compound; space group; case; method; remark; result; experimental value
Fe; Fm-3m; -; SCAN; doubtful; largest local magnetic moment (spin contribution) 2.807 μ_B; Fe (γ, Fm-3m): ordered moment = 0.7 μB (for Fe, neutron diffraction)
rutile-type CoF2; -; +1.6% equibiaxial strain in (001); r2SCAN+rVV10; -; "largest local magnetic moment (spin contribution) 2.623 μ_B; strain-induced change in total energy 2.707 meV/atom; average in-plane stress (tensile positive) 2.327 GPa"; unstrained CoF2 (rutile, P42/mnm): ordered moment = 2.57 μB (powder, for Co, neutron diffraction)